## alpha-B6O, biaxially strained by -3% in the (0001) plane
PET-OMAD-S (machine-learned potential) results
lattice thermal conductivity (κxx + κyy + κzz)/3 at 300 K: 235.1 W m⁻¹ K⁻¹
κ_lat ⊥ c at 300 K: 254.3 W m⁻¹ K⁻¹
lattice thermal conductivity κL along c at 300 K: 196.7 W m⁻¹ K⁻¹
average lattice thermal conductivity of the isotopically pure crystal at 300 K: 278.3 W m⁻¹ K⁻¹

## GaCaSiH (space group P3m1), biaxially strained by +1.5% in the (0001) plane
HSE06 hybrid DFT results
computed Eg: 0.55 eV

## wurtzite AlN (space group P63mc), +3% uniaxial strain along [11-20], other dimensions held
MEAM (force field) results
energy difference ΔE with respect to the unstrained lattice: 8.452 meV per atom
applied uniaxial stress (σ > 0 for tension): 8.093 GPa

## Al2Ru (space group I4/mmm)
DFT-LDA results
electronic DOS in a window of about ±0.4 eV centered on the Fermi energy: 0.187 states/eV per atom

## NbSiC2 (space group P3m1)
r²SCAN+D3(BJ)-ATM results
mean atomic volume: 12.2 Å^3/atom

## L21 InAg2Y
DFT-LDA results
remark: without LO-TO splitting
highest-frequency Γ mode without LO–TO splitting: 171 cm⁻¹

## hexagonal diamond Si (space group P63/mmc), -1.5% biaxial strain in the (10-10) plane
WC results
mean atomic volume: 19.9 Å^3/atom
experiment: unstrained Si (Fd-3m): volume 20.02 Å³/atom (diffraction)

## gamma-CuTi-type AgZr
MEAM (force field) results
mean atomic volume: 20.0 Å^3/atom
experiment: volume 19.85 Å³/atom (diffraction)

## KTaSe3 (space group Pm-3m)
LAK results
mean atomic volume: 27.0 Å^3/atom

## L12 Pd3Ti (space group Pm-3m)
r2SCAN meta-GGA results
mean atomic volume: 14.8 Å^3/atom
experiment: volume 13.94 Å³/atom (diffraction)

## wurtzite ZnS (space group P6_3mc), uniaxially strained by -0.5% along [0001]
PBEsol on HSE06 bands + SOC results
directionally averaged electron mobility at 300 K: 461.3 cm² V⁻¹ s⁻¹
longitudinal electron mobility (parallel to stress, 300 K): 469.2 cm² V⁻¹ s⁻¹
average electron mobility perpendicular to the stress at 300 K: 457.3 cm² V⁻¹ s⁻¹
orientation-averaged mobility of holes at 300 K: 40.41 cm² V⁻¹ s⁻¹
μh along the stress axis at 300 K: 31.88 cm² V⁻¹ s⁻¹
mean hole mobility transverse to the applied stress at 300 K: 44.67 cm² V⁻¹ s⁻¹
experiment: unstrained ZnS (phase not stated): electron mobility 180 cm²/(V s) (300 K, high-purity); unstrained ZnS (β, zincblende, F-43m): hole mobility 10 cm²/(V s)

## BN (space group P6_3/mmc)
r²SCAN+rVV10 results
energy relative to wurtzite: 1842 meV per atom